DFT results

* SnGe (P6_3/mmc, hexagonal): PBE+SOC density of states within about 0.2 eV of the Fermi energy 0.515 states/eV per atom, ⟨v_F⟩ 9.665 10⁵ m/s
* Co3Cu3Ni2 (Pmm2): DFT (PBEsol) total magnetic moment per atom 0.71 μB per atom
* HfS3 (P2_1/m, monoclinic), -3% uniaxial strain along [001]: PBE+D3(BJ) maximum distance from Hf to its first-shell neighbors 2.678 Å, mean ε_trans 0.437 %
* SbI3, two-dimensional structure, -0.8% biaxial strain in its plane: DFT (PBEsol) valence band maximum below the vacuum level 6.06 eV
* Sn2SiGeSe8 (Pmmm, orthorhombic): MACE-MPA-0 (machine-learned potential) formation enthalpy -0.05 eV/atom
* KLaTi2O6 (I-42m), +1.6% biaxial strain in the (001) plane: DFT (PBE) average volume per atom 12.4 A^3/atom
* Re2SSe3 (P3m1, trigonal): vdW-DF-cx computed electronic band gap 0.00 eV
* HfZrS4, two-dimensional structure, +0.8% uniaxial strain along a shortest lattice vector: DFT (PBEsol) (remark: without LO-TO splitting) top zone-centre optical mode 332 cm^-1
* B8 MgTe: DFT (PBE) minimum optical phonon frequency ω_min at the Γ point (imaginary modes negative) 90.13 cm^-1, ⟨ε_∞⟩ 9.002
* Al4Se3S (P3m1), -1% biaxial strain in the (0001) plane: PBEsol+D3 computed electronic band gap 1.18 eV
* SnWO5 (Pmma, orthorhombic): rev-vdW-DF2 average volume per atom 14.8 A^3/atom
* LaMnO3 (Pm-3m, cubic), at 6 GPa: CHGNet 0.3.0 (machine-learned potential) average volume per atom 11.9 A^3/atom; vs measured: LaMnO3 (Pnma) at ambient pressure: volume = 12.24 Å³/atom (298 K, diffraction)
* ZrTiH2 (Pm, monoclinic), +0.75% biaxial strain in the (001) plane: DFT (PBE) average volume per atom 11.7 A^3/atom
* HfZrBi2Br2, two-dimensional structure, +1.5% biaxial strain in its plane: rVV10 electron work function 4.44 eV
* KCr3O8 (C2/m, monoclinic): DFT (PBEsol) unit-cell parameter a 8.611 Å, cell parameter along the b axis 5.419 Å, lattice constant c 7.619 Å, mass density 3.026 g/cm3, mean nearest-neighbour (NN) spacing 1.760 Å, angle β between the conventional lattice vectors a and c 94.21 °; vs measured: a = 8.572, b = 5.463, c = 7.623 Å (X-ray powder diffraction, on the paper's own axes)
* α-Fe: DFT (PBE) bulk elastic modulus 197 GPa; vs measured: bulk modulus = 169.8 GPa (bcc)
* AuCoIn2Sn6 (C2): PET-OMat-S (machine-learned potential) minimum optical phonon frequency ω_min at the Γ point (imaginary modes negative) 43.45 cm^-1
* CdI2-type SnSe2, +3% biaxial strain in the (0001) plane: PBE+D3(BJ) elastic strain energy 14.03 meV atom⁻¹, average in-plane stress (tensile positive) 2.729 GPa
* ZnO (F-43m, cubic), +0.8% uniaxial strain along [111]: PBE+D3(BJ) average volume per atom 12.2 A^3/atom; vs measured: unstrained ZnO (P63mc): volume = 11.90 Å³/atom (293 K, diffraction)
* Zr3Mn3Bi2 (R32, rhombohedral): DFT (r2SCAN) density of states within about 0.2 eV of the Fermi energy 0.824 states/eV per atom, spin polarization near the Fermi level 2.80 %, maximum local spin moment 3.562 μB
* Cr3Mn3Zn2C2 (P-4m2, tetragonal): r2SCAN+rVV10 (remark: doubtful) average volume per atom 12.3 A^3/atom
* Be12V (I4/mmm), +1% biaxial strain in the (001) plane, other dimensions held: DFT (PBEsol) density of states within about 0.4 eV of the Fermi energy 0.234 states/eV per atom, spin polarization near the Fermi level 0.56 %, maximum local spin moment 0.368 μB, elastic strain energy 1.615 meV atom⁻¹, average in-plane stress (tensile positive) 3.442 GPa
* Th2P2SeS (P21/m), at 3 GPa: DFT (r2SCAN) average volume per atom 21.9 A^3/atom
* Hf2SSe3 (P3m1, trigonal), +1% biaxial strain in the (0001) plane: PBE+D3(BJ) computed electronic band gap 0.45 eV; vs measured: unstrained Hf2SSe3 (alloy, P-3m1): band gap = 1.35 eV (300 K, optical absorption edge)
* rock-salt KCl: RPBE average volume per atom 35.6 A^3/atom; vs measured: volume = 31.08 Å³/atom (298 K, diffraction)
* NbP (P-6m2), on the lattice of WP: PET-OMAD-S (machine-learned potential) G_VRH 121.7 GPa, isotropic Young's modulus in the Voigt–Reuss–Hill (VRH) scheme 316.1 GPa, C11 318.7 GPa, C12 178.6 GPa, C13 243.1 GPa, C33 507.5 GPa
* Zn2SeTe (P3m1, trigonal), +2% uniaxial strain along [0001]: SevenNet-l3i5 (machine-learned potential) elastic strain energy 2.652 meV atom⁻¹, uniaxial tensile stress (negative in compression) 1.588 GPa
* YInAlN3 (P3m1, trigonal): DFT (PBE) C33 361.9 GPa, C44 79.08 GPa, direction-averaged hole mass m_h (harmonic mean) 0.722 m0
* HfZr3Ru2N6 (P-3m1, trigonal): DFT (PBE) formation enthalpy -0.74 eV/atom
* SnGe3Si2N8 (Pm, monoclinic), +0.5% biaxial strain in the (010) plane: DFT (PBE) maximum distance from Ge to its first-shell neighbors 1.896 Å, lattice strain perpendicular to the (010) planes -0.197 %
* ScYO3 (P6_3/mmc, hexagonal): PET-MAD-S 1.6 (machine-learned potential) average volume per atom 14.1 A^3/atom
* Cu6In3Al2GaO12 (P-31m, trigonal), +2% biaxial strain in the (0001) plane, other dimensions held: DFT (PBE) (remark: doubtful) average in-plane stress (tensile positive) 5.118 GPa